Simulation summary

CSi5 [P3m1] | PET-OMat-S (machine-learned potential) | shear modulus (Hill average): 61.05 GPa | Young's modulus (Hill average): 151.9 GPa | elastic constant C11: 165.5 GPa | elastic constant C12: 49.51 GPa | elastic constant C13: 57.44 GPa | elastic constant C33: 246.7 GPa
Cl₁₂Cs₄HfTi [R3̄m] | PET-OMat-S (machine-learned potential) | shear modulus (Hill average): 3.80 GPa | Young's modulus (Hill average): 9.88 GPa | elastic constant C11: 13.51 GPa | elastic constant C12: 5.68 GPa | elastic constant C13: 5.35 GPa | elastic constant C33: 14.52 GPa
Al₂As₃Ga [P3m1] | PET-MAD-S 1.6 (machine-learned potential) | shear modulus (Hill average): 39.91 GPa | Young's modulus (Hill average): 99.94 GPa
AlAs₃Ga₂ [Cm], ordered, space group Cm, 50% unlike pairs | GFN1-xTB (tight binding) | shear modulus (Hill average): 28.05 GPa | Young's modulus (Hill average): 72.66 GPa
InO₄ScZn [R3m] | SevenNet-l3i5 (machine-learned potential) | shear modulus (Hill average): 50.38 GPa | Young's modulus (Hill average): 134.9 GPa | elastic constant C11: 222.3 GPa | elastic constant C12: 132.9 GPa | elastic constant C13: 86.11 GPa | elastic constant C33: 209.4 GPa
ordered Si₀.₅Ge₀.₅ [P6₃/mmc] | SevenNet-l3i5 (machine-learned potential) | shear modulus (Hill average): 22.36 GPa | Young's modulus (Hill average): 61.85 GPa | energy relative to the wurtzite structure: 221.1 meV/atom | Poisson's ratio (Hill average): 0.383 | longitudinal speed of sound in a polycrystal: 5.028 km/s | transverse speed of sound in a polycrystal: 2.192 km/s
Al₂NP [R3m] | DFT-r2SCAN | shear modulus (Hill average): 66.72 GPa | Young's modulus (Hill average): 169.3 GPa | elastic constant C11: 213.4 GPa | elastic constant C12: 68.22 GPa | elastic constant C13: 61.10 GPa | elastic constant C33: 300.4 GPa
ordered HgS₀.₄Se₀.₆ [I4̄m2] | DFT-PBE (remark: doubtful) | shear modulus (Hill average): 13.88 GPa | Young's modulus (Hill average): 37.78 GPa | elastic constant C11: 69.97 GPa | elastic constant C12: 26.13 GPa | elastic constant C13: 40.04 GPa | elastic constant C33: 55.29 GPa
WO₃ (tungstic oxide) [Pm3̄m] | DFT-PBE | shear modulus (Hill average): 125.9 GPa | Young's modulus (Hill average): 319.8 GPa | energy relative to the P4/nmm structure: 23.42 meV/atom | Poisson's ratio (Hill average): 0.270 | longitudinal speed of sound in a polycrystal: 7.654 km/s
CrHfN₃Ta [P3m1] | PET-OMat-S (machine-learned potential) | shear modulus (Hill average): 120.5 GPa | Young's modulus (Hill average): 313.8 GPa | elastic constant C11: 440.5 GPa | elastic constant C12: 175.9 GPa | elastic constant C13: 201.4 GPa | elastic constant C33: 343.4 GPa
GeI₃Na [P2₁/m] | PET-OMat-S (machine-learned potential) | shear modulus (Hill average): 2.22 GPa | Young's modulus (Hill average): 5.61 GPa | Poisson's ratio (Hill average): 0.265 | longitudinal speed of sound in a polycrystal: 1.354 km/s | transverse speed of sound in a polycrystal: 0.766 km/s | elastic Debye temperature: 73.05 K
fluorite-type cobalt disilicide [Fm3̄m] | GFN1-xTB (tight binding) | shear modulus (Hill average): 43.17 GPa | Young's modulus (Hill average): 119.6 GPa | elastic constant C11: 216.8 GPa | elastic constant C12: 151.9 GPa | elastic constant C44: 52.24 GPa | Poisson's ratio (Hill average): 0.385; vs expt.: Young's modulus 160 GPa, C11 225 GPa (single crystal, 298 K, ultrasonic), C12 138 GPa (single crystal, 298 K, ultrasonic), C44 84 GPa (single crystal, 298 K, ultrasonic)
Na2Mn2CS [P4mm] | SevenNet-l3i5 (machine-learned potential) (remark: doubtful: it relaxed to a cell whose proportions differ from the given one's by over 8%) | shear modulus (Hill average): 14.09 GPa | Young's modulus (Hill average): 35.64 GPa | elastic constant C11: 110.0 GPa | elastic constant C12: 49.59 GPa | elastic constant C13: 1.83 GPa | elastic constant C33: 14.33 GPa
Mg2MoB6 [P6/mmm] | PET-OMat-S (machine-learned potential) | shear modulus (Hill average): 141.7 GPa | Young's modulus (Hill average): 339.6 GPa | elastic constant C11: 507.8 GPa | elastic constant C12: 67.34 GPa | elastic constant C13: 68.92 GPa | elastic constant C33: 305.4 GPa
Cd₅Hg₃S₇Se [R3m] | PET-OMat-S (machine-learned potential) | shear modulus (Hill average): 16.95 GPa | Young's modulus (Hill average): 45.70 GPa | elastic constant C11: 78.25 GPa | elastic constant C12: 38.41 GPa | elastic constant C13: 33.80 GPa | elastic constant C33: 83.37 GPa
AgTaO₃ (silver tantalate) [Cmcm] | MACE-MPA-0 (machine-learned potential) (remark: doubtful: it relaxed to a cell whose proportions differ from the given one's by over 8%) | shear modulus (Hill average): 8.98 GPa | Young's modulus (Hill average): 25.81 GPa | Poisson's ratio (Hill average): 0.438 | longitudinal speed of sound in a polycrystal: 3.648 km/s | transverse speed of sound in a polycrystal: 1.214 km/s | elastic Debye temperature: 155.9 K
CGe₇ [P3m1] | MACE-MPA-0 (machine-learned potential) | shear modulus (Hill average): 35.75 GPa | Young's modulus (Hill average): 90.78 GPa | elastic constant C11: 111.4 GPa | elastic constant C12: 45.92 GPa | elastic constant C13: 34.67 GPa | elastic constant C33: 138.7 GPa
IrS₆Sr₂Ti [I4/m] | MACE-MPA-0 (machine-learned potential) | shear modulus (Hill average): 29.66 GPa | Young's modulus (Hill average): 79.14 GPa | elastic constant C11: 122.8 GPa | elastic constant C12: 63.43 GPa | elastic constant C13: 58.12 GPa | elastic constant C33: 112.5 GPa
monoclinic zirconium oxide [P2₁/c] | PET-OMat-S (machine-learned potential) | shear modulus (Hill average): 83.25 GPa | Young's modulus (Hill average): 218.4 GPa | Poisson's ratio (Hill average): 0.311 | longitudinal speed of sound in a polycrystal: 7.326 km/s | transverse speed of sound in a polycrystal: 3.833 km/s | elastic Debye temperature: 557.0 K; vs expt.: shear modulus 97 GPa (monoclinic, polycrystal, extrapolated to zero porosity), Young's modulus 244 GPa (monoclinic, polycrystal, 298 K), Poisson's ratio 0.3 (monoclinic, ceramic); ZrO2 (phase not stated): longitudinal speed of sound 7020 m/s (ceramic, sample density 5.70 g/cm3), transverse speed of sound 3660 m/s (ceramic, sample density 5.70 g/cm3)
Al₂InN₄Sc [P4/mmm] | DFT-PBEsol | shear modulus (Hill average): 152.3 GPa | Young's modulus (Hill average): 371.1 GPa | elastic constant C11: 447.2 GPa | elastic constant C12: 61.44 GPa | elastic constant C13: 149.0 GPa
Sn4Si [R-3m] | DFT-r2SCAN | shear modulus (Hill average): 28.28 GPa | Young's modulus (Hill average): 71.08 GPa | elastic constant C11: 88.34 GPa | elastic constant C12: 31.56 GPa | elastic constant C13: 24.68 GPa | elastic constant C33: 99.60 GPa
Fe₅Mn₂Ni [Amm2] | PET-OMat-S (machine-learned potential) | shear modulus (Hill average): 64.53 GPa | Young's modulus (Hill average): 171.0 GPa
PbO [Fm-3m] | MACE-MPA-0 (machine-learned potential) | shear modulus (Hill average): 32.53 GPa | Young's modulus (Hill average): 87.44 GPa | elastic constant C11: 151.1 GPa | elastic constant C12: 64.71 GPa | elastic constant C44: 26.86 GPa | Poisson's ratio (Hill average): 0.344
trigonal tellurium | PET-MAD-S 1.6+D3(BJ) (machine-learned potential) | shear modulus (Hill average): 9.38 GPa | Young's modulus (Hill average): 24.61 GPa | elastic constant C11: 28.15 GPa | elastic constant C12: 11.55 GPa | elastic constant C13: 21.90 GPa | elastic constant C33: 48.59 GPa; vs expt.: shear modulus 15.4 GPa, Young's modulus 41.2 GPa (291 K), C11 32.8 GPa (trigonal, adiabatic), C12 9 GPa (single crystal, 293 K, ultrasonic), C13 25.7 GPa (single crystal), C33 72 GPa
As₂Ga₄PSb [P3m1] | DFT-PBEsol | shear modulus (Hill average): 37.70 GPa | Young's modulus (Hill average): 94.90 GPa | elastic constant C11: 118.9 GPa | elastic constant C12: 46.21 GPa | elastic constant C13: 28.86 GPa | elastic constant C33: 144.5 GPa
CaMnZn [P4/nmm] | PET-OMat-S (machine-learned potential) | shear modulus (Hill average): 18.62 GPa | Young's modulus (Hill average): 47.24 GPa | elastic constant C11: 56.43 GPa | elastic constant C12: 17.88 GPa | elastic constant C13: 28.53 GPa | elastic constant C33: 43.97 GPa
epsilon-iron monosilicide [P2₁3] | DFT-PBE | shear modulus (Hill average): 139.1 GPa | Young's modulus (Hill average): 344.6 GPa | elastic constant C11: 382.1 GPa | elastic constant C12: 138.3 GPa | elastic constant C44: 151.9 GPa; vs expt.: shear modulus 116.5 GPa (ultrasonic interferometry with synchrotron X-rays), Young's modulus 310 GPa, C11 316.7 GPa (single crystal, 300 K), C12 112.9 GPa (single crystal, 292.8 K, ultrasonic pulse-echo), C44 125.2 GPa (single crystal, 300 K)
B2 ruthenium monosilicide | DFT-PBE | shear modulus (Hill average): 103.8 GPa | Young's modulus (Hill average): 273.9 GPa | elastic constant C11: 496.5 GPa | elastic constant C12: 132.2 GPa | elastic constant C44: 69.87 GPa | Poisson's ratio (Hill average): 0.320
N₇Ti₃Zr₄ [C2/m] | MACE-MPA-0 (machine-learned potential) | shear modulus (Hill average): 127.2 GPa | Young's modulus (Hill average): 326.3 GPa
CdIn2HfO6 [P-6m2] | SevenNet-l3i5 (machine-learned potential) | shear modulus (Hill average): 17.21 GPa | Young's modulus (Hill average): 49.22 GPa | elastic constant C11: 193.0 GPa | elastic constant C12: 186.2 GPa | elastic constant C13: 75.85 GPa | elastic constant C33: 115.3 GPa
ordered Sn₀.₅Ge₀.₅ [Fm3̄m] | PET-MAD-S 1.6 (machine-learned potential) | shear modulus (Hill average): 25.86 GPa | Young's modulus (Hill average): 66.40 GPa | elastic constant C11: 126.0 GPa | elastic constant C12: 13.77 GPa | elastic constant C44: 14.47 GPa | Poisson's ratio (Hill average): 0.284
MgGa₂O₄ (magnesium gallium oxide) [R3m] | GFN1-xTB (tight binding) | shear modulus (Hill average): 45.45 GPa | Young's modulus (Hill average): 120.0 GPa | energy relative to the Imma structure: 63.70 meV/atom | Poisson's ratio (Hill average): 0.320 | longitudinal speed of sound in a polycrystal: 5.862 km/s | transverse speed of sound in a polycrystal: 3.017 km/s